* BeGeN2 (space group I-42d), +1.6% biaxial strain in the (100) plane: HSE06 theoretical direct gap Eg,dir 4.517 eV; vs measured: unstrained BeGeN2 (Pmc21): band gap 4.9 eV (powder, diffuse reflectance)